| formula | symmetry | theory | volume [Å³ per atom] | expt. |
|---|---|---|---|---|
| hcp gold | P6_3/mmc, #194 | EAM (force field) | 16.8 | volume = 17.77 Å³/atom (diffraction) |
| Mg2Rh2Zn | P4/mbm | DFT-PBEsol | 15.9 | - |
| NiRh2Ge | Fm-3m, #225 | MACE-MPA-0 (machine-learned potential) | 13.2 | - |
| Pt3PdZr2Mg2 | Imm2, #44 | BEEF-vdW | 18.4 | - |
| InTl2Hg3Y3Mg3 | Imm2, #44 | DFT-r2SCAN | 23.8 | - |
| TiMg2SiN4 | Pmn2_1, #31 | DFT-HSE06 | 11.4 | - |
| indium tribromide (InBr3) | C2/m, #12 | PET-OMat-S+D3(BJ) (machine-learned potential) | 31.5 | volume = 30.33 Å³/atom (diffraction) |
| CoCrP | Pnma, #62 | PET-OMat-S (machine-learned potential) | 11.2 | - |
| Ga2Al2Se4TeS | P1, #1 | PET-OMat-S+D3(BJ) (machine-learned potential) | 27.3 | - |
| MgS2C2O6F6 | R-3 | HSE06+D3 | 13.1 | - |
| Zn2Au3Pd3Ca8 | Fmm2, #42 | r2SCAN+rVV10 | 24.4 | - |
| Cu2La2CaO6 | I4/mmm, #139 | r2SCAN+D3(BJ) | 12.6 | - |
| Co2MoNbSi2 | Pmn2_1, #31 | r2SCAN+rVV10 | 12.7 | - |
| Sn4CaSe6 | Cmm2, #35 | PET-OMat-S (machine-learned potential) | 28.3 | - |
| Cs4TeSSe4 | Cm, #8 | MACE-MPA-0 (machine-learned potential) | 41.9 | - |
| Co2La2Mg | Immm, #71 | r2SCAN+rVV10 | 21.6 | - |